Computed values

LAK run on Bi3IO4 (P4/mmm, #123) finished: volume = 20.2 Å³/atom
r²SCAN+D3(BJ) run on TaS2 (P-6m2) finished: volume = 19.4 Å³/atom; vs experiment: TaS2 (Fmm2): volume = 35.06 Å³/atom (diffraction)
MACE-MPA-0+D3(BJ) (machine-learned potential) run on ordered Mg0.5Zn0.5S0.75Te0.25 (R3m, #160) finished: volume = 23.1 Å³/atom
DFT (r2SCAN) run on CuO2Sr (Cmcm, #63), -2% axial strain in the [010] direction finished: volume = 13.4 Å³/atom
DFT (r2SCAN) run on CoCuPd2Sn4 (P3m1, #156) finished: volume = 18.8 Å³/atom
SCAN run on MnRu2Zn (Fm-3m, #225) (remark: not the ground state; doubtful) finished: volume = 13.1 Å³/atom
SevenNet-0 (machine-learned potential) run on Ru7Ta (Fm-3m, #225) finished: volume = 14.4 Å³/atom
r²SCAN+D4 run on C9H3BCl4F2N2 (P-1, #2), pressurized to 1.5 GPa finished: volume = 12.3 Å³/atom; vs experiment: C9H3BCl4F2N2 (P-1) at ambient pressure: volume = 13.74 Å³/atom (90 K, diffraction)